ferroelectric orthorhombic zirconia, biaxial ε∥ = -2%, (001) plane | r2SCAN | a 5.180 Å | cell length b 4.974 Å | cell parameter along the c axis 5.169 Å | ρ_calc 6.146 g cm⁻³ | mean NN distance 2.055 Å | minimum first-shell distance around O 2.022 Å; vs measured: ZrO2 (Pca21): a = 5.26, b = 5.068, c = 5.077 Å (diffraction, on the paper's own axes); unstrained ZrO2 (phase not stated): density 5.73 g/cm³ (free from Hf)
ordered In0.5Ga0.25Al0.25P [P-4m2], biaxial ε∥ = -0.5%, (001) plane | r2SCAN | a 3.987 Å | cell parameter along the c axis 11.46 Å | ρ_calc 4.103 g cm⁻³ | mean NN distance 2.420 Å | minimum first-shell distance around P 2.382 Å | longest P–neighbour distance in the first coordination sphere 2.532 Å